compound  space group  system  theory  remark  calculated smallest direct gap [eV]  measured
t-HfO2  -  under uniaxial strain of +1% in the [001] direction  DFT-PBEsol  -  4.671  unstrained HfO2 (monoclinic, P21/c): smallest direct gap 5.61 eV (powder, 300 K, diffuse reflectance)
ordered AgBr0.5I0.5  R3m  -  r2SCAN+rVV10  -  1.355  -
Pb2ScNbO6  P4/mmm  -  HSEsol  -  2.399  Pb2ScNbO6 (alloy, Pm-3m): band gap 3.2 eV (optical absorption edge)
Sb2SeTe2  C2/m  +0.5% biaxial strain in the (001) plane  DFT-PBEsol  doubtful: the gap is so narrow that the bands may be crossed or inverted  0.015  unstrained Sb2SeTe2 (alloy, R-3m): band gap 0.38 eV (4.2 K, infrared transmission)
ordered Mg0.5Cd0.5Te  P-4m2  -2.4% strain along the [001] axis, no transverse cell relaxation  HSE06@PBE  -  2.159  -
Sr2TiSnO6  P4/m  -  rev-vdW-DF2  -  2.855  -
Ge5SiN8  I-4  +6.75% shear strain between [100] and [001]  HSE06@PBE  -  3.108  -
RbCl  Pm-3m  -  HSE06@PBE  -  6.528  RbCl (rocksalt, Fm-3m): band gap 8.2 eV (80 K, direct, Γ15(3/2)-Γ1 interband threshold, optical absorption)
CsNbF6  R-3  -  DFT-PBE  -  5.511  -
AgInAsCl  I2_12_12_1  (001) biaxial strain, ε = -1%  HSE06@PBE  -  1.103  -
CO2  P6_222  -  HSEsol  -  8.717  -
LiNbO3  C2/c  -  PBE0@PBE  -  6.371  LiNbO3 (R3c): smallest direct gap 4.0 eV (single crystal, 298 K, direct transition)
ordered BaZr0.5Ti0.5O3  Fm-3m  at 2.5 GPa  hybrid DFT (HSE06)  -  3.852  -
TlCl  Fm-3m  +2.25% uniaxial strain along [001], other dimensions held  HSE06@PBE  -  3.368  unstrained TlCl (Pm-3m): smallest direct gap 3.42 eV
SnGe2Se3  Cm  +1.5% [001]/[010] shear strain  DFT-PBEsol  -  0.371  -
ZnWO4  P2/c  +4.5% [100]/[010] shear strain  DFT-PBEsol  -  2.882  -
ordered Ba0.5Ca0.5TiO3  P4/mmm  cell parameters taken from BaSrTi2O6  DFT-PBEsol  -  2.078  -
ScGa3O6  P-3m1  -  HSEsol  -  4.040  -
YNbO4  Cmmm  -  DFT (LDA)  -  2.410  YNbO4 (monoclinic fergusonite, C2/c): band gap 4.55 eV (powder, UV-vis diffuse reflectance)
ordered CdS0.5Se0.5  -  two-dimensional crystal  hybrid DFT (HSE06)  -  1.438  -
SnO2  Cc  -  DFT (r2SCAN)  -  2.608  SnO2 (P42/mnm): band gap 3.6 eV (bulk)
InS  C2/m  (010) biaxial strain, ε = +3%  hybrid DFT (HSE06)  -  1.692  unstrained InS (Pnnm): smallest direct gap 2.45 eV (single crystal, 290 K, electroreflectance)
zinc-blende SiGe  F-43m  -  GW (G0W0@PBE)  -  2.125  -
Mg2SnSiO6  R3  +3% biaxial strain in the (0001) plane  PBE0  -  5.278  -
FeAsI  Pmn21  -  GW (G0W0@PBEsol)  -  0.600  -
Y2NBr3  Ibam  at 1.5 GPa  PBE0@PBE  -  5.048  -
monoclinic H2CdO2  -  under uniaxial strain of -1% in the [100] direction  HSE06@PBE  -  3.318  -
ordered W0.5Mo0.5Se1.5Te0.5  -  two-dimensional crystal, uniaxial ε = +0.75% along the shortest lattice translation  HSE06@PBE  -  1.882  -
Ba2HfPbO6  P4/mmm  cell parameters taken from Ba2TiPbO6  DFT-PBE  -  1.078  -
ordered Cd0.5Hg0.5Se  P-4m2  (001)-plane biaxial strain: -4.5%, cell clamped out of plane  PBE0  -  1.056  -
ordered Sc0.875Ga0.125N  R-3m  -  DFT-PBEsol  doubtful: the gap is so narrow that the bands may be crossed or inverted  1.045  -
CdMgS2  P3m1  -  B3LYP  -  3.311  -